Calculated properties

Compound & Symmetry & System & Functional & Result & observed \\
\hline
SOCl2 & P21/m & - & r²SCAN+D3(BJ) & hole eff. mass (directional harmonic avg.) 2.920 m_0 & - \\
AlTi2NbB & P4/mmm, No. 123 & - & HSEsol & lowest zone-center optical phonon frequency (negative if imaginary) 172.5 cm-1 & - \\
InLi3Na2O4 & C2, No. 5 & - & DD-r²SCANH+SOC & calculated E_g 4.0 eV & - \\
CdPbNa2Cl6 & R3, No. 146 & +1.5% uniaxial strain along [1-100], other dimensions held & HSE12 & calculated E_g 4.9 eV & - \\
Pb3CdSe3Te & R3m, No. 160 & - & PET-MAD-S 1.6 (machine-learned potential) & bulk modulus 23 GPa & - \\
EuFCl & P4/nmm, No. 129 & - & PET-OMat-S (machine-learned potential) & lowest zone-center optical phonon frequency (negative if imaginary) 73.22 cm-1 & - \\
TiCu2Ga & Fm-3m & - & LDA & heat of formation -0.3 eV/atom & - \\
MgSe & R3m, No. 160 & - & HSE06 & calculated E_g 3.7 eV & MgSe (zinc blende, F-43m): band gap = 4.05 eV (300 K) \\
orthorhombic Bi2S3 & - & +2.4% shear strain between [010] and [100] & TASK & calculated E_g 2.3 eV & unstrained Bi2S3 (orthorhombic, Pnma): band gap = 1.3 eV \\
AuAgCl4 & C2/c, No. 15 & +1% biaxial strain in the (001) plane & PET-OMAD-S+D3(BJ) (machine-learned potential) & mean atomic volume 22 A^3/atom & unstrained AuAgCl4 (C2/c): volume = 24.88 Å³/atom (diffraction) \\
Hf2BiKO6 & P4mm, No. 99 & - & HSE06 & lowest zone-center optical phonon frequency (negative if imaginary) -38.46 cm-1 & - \\
Pb3ZnMg2Se3Te3 & P31m, No. 157 & - & HISS & mean atomic volume 31 A^3/atom & - \\